* AlGaSnI6 (R3), +1% uniaxial strain along [1-100]: GLLB-SC calculated energy gap 3.37 eV
* Al4AsSb3 (Pmm2): HSE06 calculated energy gap 1.46 eV
* rhombohedral GeTe, +2% [112̄0] uniaxial strain: TPSSh calculated energy gap 0.72 eV [experimental value: unstrained GeTe (R3m): optical gap 0.8 eV (crystalline, approximate absorption edge, probably Burstein-shifted above the true gap)]
* Sc₃ZnC (P6₃/m): WC calculated energy gap 0.00 eV
* hcp Pb (P63/mmc): r2SCAN calculated energy gap 0.00 eV [experimental value: Pb (Fm-3m): band gap 0 eV (a metal, no gap)]
* RbKMgCl₄ (I4mm): rSCAN calculated energy gap 5.65 eV
* ordered Mg₀.₄Cd₀.₆S (I4̄m2), lattice parameters set to Mg₂Cd₃Se₅ values: r2SCAN calculated energy gap 1.92 eV
* ordered SrMg₀.₅Zn₀.₅ (P4/mmm), +2.25% shear, axes [100] and [001]: HSE06 calculated energy gap 0.00 eV
* MnAlSn (Pnma), (001) in-plane biaxial strain of +1.6%: PBEsol+DMFT calculated energy gap 0.00 eV
* TiPd₆In (P4/mmm): SCAN calculated energy gap 0.00 eV
* SnGeBi₂Te₅ (R3m), +1.6% [11̄00] uniaxial strain: HSE06 calculated energy gap 0.35 eV
* Ti₄Ta₄Se₃S (I4mm): optB88-vdW calculated energy gap 0.00 eV
* WIrTiAl (F4̄3m): HSE06 calculated energy gap 0.00 eV
* Ga₂SeTe₂ (Imm2), (001) in-plane biaxial strain of +3%: HSE06 calculated energy gap 1.79 eV [experimental value: unstrained Ga2SeTe2 (defect zincblende with ordered vacancy planes, F-43m): band gap 1.22 eV (optical transmission and reflectance)]
* CdNiC₂O₆ (R3̄), (0001) in-plane biaxial strain of -2%: HSE06 calculated energy gap 5.10 eV
* KAgTl2O2 (Cm), on the lattice of KNaTl2O2: r2SCAN+D3(BJ)-ATM calculated energy gap 0.80 eV
* SrMgZn2Ge2 (P-3m1), -1.6% biaxial strain in the (0001) plane: SOGGA calculated energy gap 0.00 eV
* NiCo₅ (P2/m): HSE06 calculated energy gap 0.00 eV
* NbV₄W (F4̄3m): r2SCAN calculated energy gap 0.00 eV
* YTaO₄ (P2/c), lattice parameters set to LaTaO₄ values: HSE06 calculated energy gap 5.64 eV [experimental value: YTaO4 (P2/c): optical gap 5.1 eV (at an unstated temperature, from absorption and luminescence, on a powder)]
* L12 Pd3Sn (Pm-3m): GAM calculated energy gap 0.00 eV
* BeHg₃TeS₃ (R3m): r2SCAN calculated energy gap 0.70 eV
* MgSiPAs (I212121): LDA calculated energy gap 1.16 eV
* MoAg (Amm2): r2SCAN calculated energy gap 0.00 eV
* Ca₆ZrSe₂S₆ (Fm3̄m): PBEsol calculated energy gap 1.93 eV
* Ta₂CrMn₂Re (C2/m): PBEsol+DMFT calculated energy gap 0.00 eV
* PbGeO₄ (Pnc2): HSE06 calculated energy gap 1.58 eV
* TiMo7 (P4/mmm), -3% biaxial strain in the (001) plane: BLYP calculated energy gap 0.00 eV
* Rb₂Li₂HfSe₄ (C222): optB86b-vdW calculated energy gap 2.64 eV
* CaMgSeS (Amm2), -1.2% uniaxial strain along [010]: HSE06 calculated energy gap 3.61 eV
* Hf₂P₂Se (P3̄m1): PBEsol calculated energy gap 0.24 eV
* SnHfSiGeO₇ (P1), ε = -3.6% along [001], all other strain components zero: HSE06 calculated energy gap 4.10 eV